DFT results

Within DFT (r2SCAN), AuPS<sub>4</sub> in I-4, tetragonal (remark: doubtful: the gap is so narrow that the bands may be crossed or inverted) is found to have a calculated smallest direct gap of 0.851 eV.

A freestanding sheet of Ge<sub>4</sub>H (Cl substituted for the outermost H atoms) was studied in WC, where its calculated smallest direct gap equals 0.212 eV.

Within DFT (LDA), a (11-20) slab of lithium niobium bismuth oxide (Li<sub>2</sub>NbBiO<sub>6</sub>) in R-3, rhombohedral (5.2 Å thin film) is found to have a calculated smallest direct gap of 1.136 eV.

Within HSE06@PBE, gallium aluminum phosphide (GaAl<sub>2</sub>P<sub>3</sub>) in I-4m2, tetragonal is found to have a calculated smallest direct gap of 2.594 eV.

Within hybrid DFT (HSE06), Zn2STe in P3m1 is found to have a calculated smallest direct gap of 1.295 eV.

Within PBE+D3, the (110) surface of double perovskite Cs2AgInF6 in Fm-3m (12.7 Å film) is found to have a calculated smallest direct gap of 2.290 eV.

Experiment gives bulk AlN (adamantine, P63mc) a band gap of 6.2 eV (300 K). Within PBE0@PBE, a (10-10) slab of aluminum nitride (AlN) (13.5 Å thin film) is found to have a calculated smallest direct gap of 4.743 eV.

A (10-10) slab of ordered CdS<sub>0.5</sub>Se<sub>0.5</sub> in P6<sub>3</sub>mc, hexagonal (7.3 Å thin film) was studied in DFT (PBEsol), where its calculated smallest direct gap equals 1.077 eV.

Measurements on bulk GaAs0.5Sb0.5 (alloy, F-43m) find a band gap of 0.81 eV. Within DFT (PBE), a (11-20) slab of CuPt-type GaAs<sub>0.5</sub>Sb<sub>0.5</sub> (6.4 Å thin film) is found to have a calculated smallest direct gap of 0.510 eV.

ordered Hf<sub>0.5</sub>Zr<sub>0.5</sub>O<sub>2</sub> in P2<sub>1</sub>/m, monoclinic was studied in DFT (LDA), where its calculated smallest direct gap equals 4.217 eV.

Within HSEsol, ZrSnS4 in P2/m is found to have a calculated smallest direct gap of 1.210 eV.

Within DFT (PBE), cadmium zinc oxide (CdZn<sub>2</sub>O<sub>3</sub>) in C2, monoclinic is found to have a calculated smallest direct gap of 0.180 eV.

alpha-Li<sub>2</sub>O was studied in WC, where its calculated smallest direct gap equals 5.355 eV.

Within AM05, scandium indium aluminum nitride (ScInAlN<sub>3</sub>) in P3m1, trigonal is found to have a calculated smallest direct gap of 2.189 eV.

Within PBE0@PBE, a film with its surfaces parallel to the (11-20) planes of ordered Cs<sub>0.5</sub>K<sub>0.5</sub>Br (~7 Å thick, outermost Cs replaced by Rb) is found to have a calculated smallest direct gap of 5.758 eV.

The (100) surface of SnGeO4 in Cmmm (6.5 Å film) was studied in PBE+D3, where its calculated smallest direct gap equals 1.195 eV.

Within PBE0@PBE, a (010) slab of magnesium tin oxide (MgSn<sub>2</sub>O<sub>3</sub>) in P2<sub>1</sub>/m, monoclinic (6.0 Å thin film) is found to have a calculated smallest direct gap of 3.355 eV.

PAsO<sub>4</sub> in Pnma, orthorhombic was studied in HSE06@PBE, where its calculated smallest direct gap equals 6.357 eV.

Within PBE+D3(BJ), a freestanding sheet of beta-ZrNBr (3 monolayers) is found to have a calculated smallest direct gap of 2.045 eV.

When bulk AlP (F-43m) is measured, the smallest direct gap is 3.55 eV (300 K). Within DFT (r2SCAN), a (10-10) slab of 2H-AlP (10.0 Å thin film) is found to have a calculated smallest direct gap of 2.347 eV.

In experiments on bulk BaS (NaCl structure, Fm-3m), the smallest direct gap is 3.94 eV (2 K, at X). Within PBE0@PBE, the (110) surface of rock-salt BaS in Fm-3m (8.9 Å film) is found to have a calculated smallest direct gap of 3.934 eV.

When Sn3N4 (γ, spinel, Fd-3m) is measured, the band gap is 1.55 eV. Within PBE+D3(BJ), β-Sn<sub>3</sub>N<sub>4</sub> in P6<sub>3</sub>/m, hexagonal is found to have a calculated smallest direct gap of 0.198 eV.

In the lab, bulk CuCl (zincblende, F-43m) shows a band gap of 3.43 eV (direct, Gamma6-Gamma7). Within DFT (r2SCAN), a (110) slab of zinc-blende CuCl in F-43m, cubic (3.8 Å thin film) is found to have a calculated smallest direct gap of 1.774 eV.

In experiments on GeSe (Pnma), the smallest direct gap is 1.15 eV (single crystal, room-temperature absorption). Within GLLB-SC, α-GeSe in Pnma is found to have a calculated smallest direct gap of 1.505 eV.

In the lab, In0.5Ga0.5N (alloy, wurtzite, P63mc) shows a band gap of 1.75 eV (film, 295 K, optical absorption). A (110) slab of ordered In<sub>0.5</sub>Ga<sub>0.5</sub>N in I-42d, tetragonal (6.8 Å thin film) was studied in PBE0@PBE, where its calculated smallest direct gap equals 2.432 eV.

Measurements on ZnSe (F-43m) find a band gap of 2.7 eV (zincblende, 298 K). zinc selenide (ZnSe) was studied in DFT (PBE), where its calculated smallest direct gap equals 1.385 eV.

In experiments on bulk Si (Fd-3m), the smallest direct gap is 3.34 eV (at zone centre). The (11-20) surface of hexagonal diamond Si in P63/mmc (7.7 Å film, hydrogen-capped) was studied in DFT (PBEsol), where its calculated smallest direct gap equals 1.872 eV.

Measurements on bulk SnS2 (CdI2 type (C6), P-3m1) find a smallest direct gap of 2.88 eV (direct transition, optical absorption). Within LDA (VWN), a sheet of 4H-SnS2 in P63mc (1 layer) is found to have a calculated smallest direct gap of 1.713 eV.

Within RPBE, a (11-20) slab of ordered LiCl<sub>0.5</sub>I<sub>0.5</sub> in R-3m, rhombohedral (6.0 Å thin film) is found to have a calculated smallest direct gap of 3.546 eV.

A (11-20) slab of ordered InP<sub>0.5</sub>Sb<sub>0.5</sub> in P3m1, trigonal (8.7 Å thin film) was studied in DFT (PBEsol), where its calculated smallest direct gap equals 1.105 eV.

Within HSE06@PBE, a freestanding sheet of ordered GaSe<sub>0.5</sub>S<sub>0.5</sub> in C2/m, monoclinic (1 ML) is found to have a calculated smallest direct gap of 3.142 eV.

Within hybrid DFT (HSE06), a (110) slab of ordered Sb<sub>2</sub>Se<sub>1.5</sub>Te<sub>1.5</sub> in P-1, triclinic (7.0 Å thin film) is found to have a calculated smallest direct gap of 1.244 eV.